Compound & Symmetry & System & Method & Result & observed \\
\hline
FeCoNi2 & Pmma & -0.8% biaxial strain in the (001) plane & GGA-PBEsol & lattice constant a 4.880 Å; lattice constant b 3.447 Å; lattice constant c 4.965 Å; density 9.231 g/cm³; mean distance to the nearest neighbour 2.438 Å; shortest distance from Co to its first shell of neighbours 2.436 Å & - \\
rhombohedral Ag2TaNbO6 & R3, no. 146 & - & GGA-PBEsol & lattice constant a 5.475 Å; lattice constant c 13.83 Å; density 8.125 g/cm³; mean distance to the nearest neighbour 2.022 Å; shortest distance from Ag to its first shell of neighbours 2.352 Å; longest distance from Ag to its first shell of neighbours 2.356 Å & - \\
hexagonal Pt6GeSi2 & P-6, no. 174 & P = 9 GPa & GGA-PBEsol & lattice constant a 6.498 Å; lattice constant c 3.480 Å; density 16.95 g/cm³; mean distance to the nearest neighbour 2.448 Å & - \\
monoclinic Ga5P2As2Sb & Cm, no. 8 & +1% equibiaxial strain in (001) & GGA-PBEsol & lattice constant a 13.39 Å; lattice constant b 4.042 Å; lattice constant c 9.793 Å; density 4.944 g/cm³; mean distance to the nearest neighbour 2.412 Å; shortest distance from P to its first shell of neighbours 2.357 Å & - \\
orthorhombic CsGeI2Br & Pmmm, no. 47 & P = 2 GPa & GGA-PBE & lattice constant a 4.289 Å; lattice constant b 5.414 Å; lattice constant c 7.947 Å; density 4.853 g/cm³; mean distance to the nearest neighbour 3.068 Å; shortest distance from I to its first shell of neighbours 2.998 Å & - \\
NbNi3 & Pmmn & -3% biaxial strain in the (001) plane & GGA-PBE & lattice constant a 4.126 Å; lattice constant b 4.959 Å; lattice constant c 4.686 Å; density 9.319 g/cm³; mean distance to the nearest neighbour 2.473 Å; shortest distance from Nb to its first shell of neighbours 2.486 Å & NbNi3 (Pmmn): a = 4.25, b = 5.11, c = 4.54 Å (diffraction, on the paper's own axes) \\
orthorhombic Ti5CN4 & Immm, no. 71 & under uniaxial strain of -0.8% in the [001] direction & GGA-PBE & lattice constant a 3.023 Å; lattice constant b 4.266 Å; lattice constant c 14.98 Å; density 5.285 g/cm³; mean distance to the nearest neighbour 2.120 Å; shortest distance from N to its first shell of neighbours 2.118 Å & - \\
monoclinic Pt3PdGeSi3 & Pm, no. 6 & - & LDA & lattice constant a 5.580 Å; lattice constant b 3.589 Å; lattice constant c 5.972 Å; density 11.78 g/cm³; mean distance to the nearest neighbour 2.427 Å; β of the conventional cell 90.16 ° & - \\
hexagonal Y2InGaS6 & P-6m2, no. 187 & P = 1.5 GPa & r²SCAN & lattice constant a 4.201 Å; lattice constant c 15.24 Å; density 3.953 g/cm³; mean distance to the nearest neighbour 2.515 Å; shortest distance from S to its first shell of neighbours 2.378 Å; longest distance from S to its first shell of neighbours 2.770 Å & - \\
tetragonal CdZn3S2Te2 & P-4m2, no. 115 & - & GGA-PBE & lattice constant a 4.189 Å; lattice constant c 11.86 Å; density 5.012 g/cm³; mean distance to the nearest neighbour 2.527 Å & - \\
hexagonal NiIn3 & P6_3/mmc, no. 194 & - & GGA-PBEsol & lattice constant a 8.565 Å; lattice constant c 2.900 Å; density 7.269 g/cm³; mean distance to the nearest neighbour 2.582 Å & - \\
trigonal La2YLuO6 & P3m1, no. 156 & - & GGA-PBEsol & lattice constant a 3.761 Å; lattice constant c 11.67 Å; density 7.405 g/cm³; mean distance to the nearest neighbour 2.310 Å & - \\
rhombohedral SrMgOS & R3m, no. 160 & P = 8 GPa & GGA-PBE & lattice constant a 3.589 Å; lattice constant c 17.64 Å; density 4.050 g/cm³; mean distance to the nearest neighbour 2.438 Å; shortest distance from Sr to its first shell of neighbours 2.469 Å; longest distance from Sr to its first shell of neighbours 2.469 Å & - \\
Ti3CrMo2N6 & P-6 & -1.5% biaxial strain in the (0001) plane & GGA-PBEsol & lattice constant a 4.925 Å; lattice constant c 5.575 Å; density 6.687 g/cm³; mean distance to the nearest neighbour 1.970 Å; shortest distance from Cr to its first shell of neighbours 2.020 Å; longest distance from Cr to its first shell of neighbours 2.020 Å & - \\
CaHoV2O6 & Pc & - & PBE+U & lattice constant a 5.344 Å; lattice constant b 5.582 Å; lattice constant c 9.262 Å; β of the conventional cell 124.4 ° & - \\
monoclinic LaTiFe4Si4 & C2/m, no. 12 & - & GGA-PBE & lattice constant a 10.22 Å; lattice constant b 3.931 Å; lattice constant c 7.831 Å; density 5.939 g/cm³; mean distance to the nearest neighbour 2.376 Å; β of the conventional cell 111.8 ° & - \\